Simulation summary

Formula & Symmetry & Case & Method & Calculated smallest direct gap [eV] & measured \\
\hline
orthorhombic MgBe4SSe4 & Imm2 & - & DFT-PBEsol & 2.390 & - \\
KTaO3 & Pm-3m & - & GW (G₀W₀@LDA) & 4.308 & smallest direct gap 4.15 eV (295 K, spectroscopic ellipsometry) \\
monoclinic ordered LiTa0.5Nb0.5O3 & C2 & +1% biaxial strain in the (100) plane, other dimensions held & DFT-PBE & 3.854 & - \\
InGaS2 & P3m1 & on the lattice of InGaSe2 & HSE06@PBE & 1.299 & - \\
hexagonal Zn2InGaO5 (zinc indium gallium oxide) & P6_3/mmc & - & HSE06@PBE & 2.886 & band gap 3.23 eV (powder, optical gap) \\
tetragonal La2Ag2Zr3O10 (lanthanum silver zirconium oxide) & I4/mmm & - & rVV10 & 1.887 & - \\
CsLaSb2O7 & P4/mmm & - & r²SCAN+rVV10 & 0.802 & - \\
ordered W0.5Mo0.5Te2 & - & two-dimensional crystal & PBE0@PBE & 2.360 & - \\
trigonal ordered MoSe0.5Te1.5 & P3m1 & -1% uniaxial strain along [0001] & HSE06@PBE & 1.229 & - \\
monoclinic ordered Ga0.5Al0.5BN2 & Cm & -1.2% biaxial strain in the (001) plane & HSE06@PBE & 5.336 & - \\
Y2ScInN4 & C2/m & -1% biaxial strain in the (100) plane & DFT-PBE & 1.411 & - \\
cubic ordered Si0.25Ge0.75C & P-43m & +1.5% biaxial strain in the (111) plane & HSE06@PBE & 2.413 & - \\